First-principles data

## InTlF6 in #148
N12-SX results
calculated direct gap E_g,dir: 4.445 eV

## B6As5Sb in Pm, -3% biaxial strain in the (100) plane, other dimensions held
sX-LDA results
calculated direct gap E_g,dir: 1.206 eV

## orthorhombic-I zirconium dioxide, -0.8% isotropic strain within the (001) plane
evGW0@PBEsol results
calculated direct gap E_g,dir: 5.685 eV
lab value: unstrained ZrO2 (monoclinic, P21/c): smallest direct gap = 5.3 eV (electron energy loss spectroscopy)

## Li4Ba2SrCaBi4 in #12
DD-RSH-CAM results
calculated direct gap E_g,dir: 1.061 eV

## C6H6O4 in #4
optB88-vdW results
calculated direct gap E_g,dir: 3.434 eV

## Mg2TiSiN4 in #31, +1.5% isotropic strain within the (001) plane
GGA-PBEsol results
calculated direct gap E_g,dir: 2.863 eV

## AlGa3O6 in #146, (0001) biaxial strain, ε_∥ = +3%, ε_⊥ = 0
HSE06@PBE results
calculated direct gap E_g,dir: 4.414 eV
lab value: Al0.5Ga1.5O3 (alloy, monoclinic beta, C2/m): band gap = 5.15 eV (film, XPS energy loss onset)

## K2In2S3Te in #5, +2% isotropic strain within the (010) plane
HSE results
calculated direct gap E_g,dir: 2.754 eV
E_strained − E_unstrained: 2.995 meV/atom
⟨σ_∥⟩ (tension positive): 0.755 GPa

## LiAgIn2Se4 in #82
GGA-PBEsol results
calculated direct gap E_g,dir: 0.765 eV

## Sr5Bi2OTe in P4/mmm, at 3 GPa
HSE results
calculated direct gap E_g,dir: 1.285 eV

## C4H16B5NO11 in #1, -0.75% isotropic strain within the (001) plane
HSE12 results
calculated direct gap E_g,dir: 7.728 eV

## CaGa4O7 in #15, under uniaxial strain of +0.5% in the [010] direction
HSE results
calculated direct gap E_g,dir: 4.419 eV